First-principles data

crystal	symmetry	system	functional	remark	result	experiment
stannite copper cadmium tin selenide	-	-2.4% equibiaxial strain in (001), other strain components zero	DFT-r2SCAN	without LO-TO splitting	top zone-centre optical mode 245 1/cm	-
alpha-Si3N4	P31c	+1.8% shear strain between [0001] and [1-100]	DFT-PBEsol	doubtful	directional harmonic mean hole mass ⟨1/m<sub>h</sub>*⟩⁻¹ 1.383 m_0	-
FeRhC	Pnma, #62	-	DFT-PBE	-	ΔE<sub>f</sub> 0.34 eV per atom	-
CdZnTe2	P63mc	-	PET-OMat-S (machine-learned potential)	-	volume 32.9 Å³/atom	-
InGaY<sub>2</sub>N<sub>4</sub>	Pm, #6	-	DFT (LDA)	-	effective mass of electrons 0.13 m_0	-
In2TeSe	R3m	-	PBE+D3	-	volume 33.4 Å³/atom	-
AlInN<sub>2</sub>	R-3m, #166	-	SevenNet-l3i5 (machine-learned potential)	-	ΔE<sub>f</sub> -0.33 eV per atom	-
PbBi<sub>4</sub>Te<sub>7</sub>	P-3m1, #164	-	rev-vdW-DF2	-	volume 34.7 Å³/atom	-
CoNi<sub>2</sub>Cu<sub>2</sub>	R3m, #160	-1.5% biaxial strain parallel to (0001)	DFT-r2SCAN	-	ε<sub>⊥</sub> (normal to the (0001) plane) 0.910 %	-
Hf<sub>3</sub>S<sub>5</sub>Te	-	2D sheet	HSE06@PBE	-	ionization potential 6.31 eV	-
Ta<sub>2</sub>Nb<sub>2</sub>CN<sub>3</sub>	P-6m2, #187	+1.6% biaxial strain parallel to (0001)	PW91	doubtful	D(E) averaged from about 0.2 eV below to about 0.2 eV above E<sub>F</sub> 0.393 states/eV per atom	-
Ni<sub>3</sub>GaN	Pm-3m, #221	lattice fixed to that of Mn<sub>3</sub>GaN	DFT-r2SCAN	-	theoretical E<sub>g</sub> 0.00 eV	-
HfTiS<sub>2</sub>Se<sub>2</sub>	C2, #5	lattice fixed to that of HfSnS<sub>2</sub>Se<sub>2</sub>	GLLB-SC	-	theoretical smallest direct gap 2.846 eV	-
α-germanium telluride	R3m, #160	-0.8% biaxial strain parallel to (10-10)	PET-OMAD-S (machine-learned potential)	without LO-TO splitting	top zone-centre optical mode 100 1/cm	unstrained GeTe (R3m): highest zone-centre phonon = 123 cm⁻¹ (Raman)
Ca<sub>2</sub>H<sub>3</sub>PO<sub>6</sub>	P-62m, #189	uniaxially strained by +3.6% along [0001]	GLLB-SC	-	theoretical E<sub>g</sub> 4.33 eV	-
SiGe	P6<sub>3</sub>/mmc, #194	-	SCAN	-	volume 17.7 Å³/atom	-
Mo<sub>4</sub>S<sub>5</sub>SeTe<sub>2</sub>	Cm, #8	-	PBE+rVV10L	doubtful: it includes the strain energy of another functional's geometry	ΔE<sub>f</sub> -0.73 eV per atom	-
La<sub>2</sub>CoO<sub>4</sub>	I4/mmm, #139	+2.4% equibiaxial strain in (001), other strain components zero	SevenNet-l3i5 (machine-learned potential)	-	strain energy per atom 12.54 meV per atom; average in-plane normal stress (+ tensile, − compressive) 5.845 GPa	-
Fe<sub>3</sub>NiO	Pm-3m, #221	-	DFT-PBEsol	-	mass per unit volume 7.712 g/cc; average nearest-neighbour interatomic distance 2.023 Å; lattice parameter a 3.736 Å; average O-site bond length (6 nearest neighbors) 1.868 Å	-
TlBiBr<sub>4</sub>	Cmmm, #65	-	revPBE	-	effective mass of electrons 0.39 m_0	-
InGa<sub>3</sub>As<sub>2</sub>Sb<sub>2</sub>	Pm, #6	-	SevenNet-0 (machine-learned potential)	-	shear modulus (VRH average) 17.02 GPa; polycrystalline Young's modulus (Hill) 45.01 GPa; Poisson's ratio (Voigt–Reuss–Hill average) 0.322; empirical Vickers hardness estimate 2.570 GPa; longitudinal wave velocity of the polycrystalline aggregate 3.513 km/s; S-wave velocity of the polycrystalline material 1.799 km/s	-
GeSi<sub>3</sub>	C2/m, #12	-	HSE06@PBE	-	theoretical E<sub>g</sub> 1.08 eV	-
GeBiSbTe4	-	sheet, +3% biaxial strain in its plane	WC	doubtful: the gap is so narrow that the bands may be crossed or inverted	theoretical smallest direct gap 0.401 eV	-
Ni<sub>4</sub>CuAl<sub>5</sub>	P4/m, #83	-	SevenNet-0 (machine-learned potential)	without LO-TO splitting	top zone-centre optical mode 314 1/cm	-
Ta<sub>3</sub>CN<sub>2</sub>	Amm2, #38	-	PET-OMat-S (machine-learned potential)	-	volume 11.7 Å³/atom	-
RuCoIrPdSi<sub>8</sub>	Pmm2, #25	-	DFT-PBEsol	-	mass per unit volume 6.532 g/cc; average nearest-neighbour interatomic distance 2.360 Å; lattice parameter a 3.839 Å; b-axis lattice constant 5.946 Å; c 7.611 Å; average Pd-site bond length (8 nearest neighbors) 2.504 Å	-
cadmium metastannate	R3c, #161	-	SevenNet-0 (machine-learned potential)	-	ΔE<sub>f</sub> -1.45 eV per atom	-
TiNiAs	Pnma, #62	-	DFT-PBE	-	ΔE<sub>f</sub> -0.77 eV per atom	-
SnReS2Te2	Pmn21	-	DFT (LDA)	-	D(E) averaged from about 0.4 eV below to about 0.4 eV above E<sub>F</sub> 0.540 states/eV per atom	-
HfZr<sub>4</sub>O<sub>10</sub>	I4/mmm, #139	-	SevenNet-l3i5+D3(BJ) (machine-learned potential)	without LO-TO splitting	top zone-centre optical mode 674 1/cm	-
PbAl<sub>2</sub>S<sub>4</sub>	Cccm, #66	-2% biaxial strain parallel to (001)	DFT (LDA)	-	effective mass of electrons 0.46 m_0	-
Fe<sub>5</sub>Pd<sub>3</sub>Pt<sub>2</sub>	R-3m, #166	-	MACE-MPA-0 (machine-learned potential)	-	frequency of the lowest Γ-point optical mode (negative values denote imaginary frequencies) 17.28 1/cm	-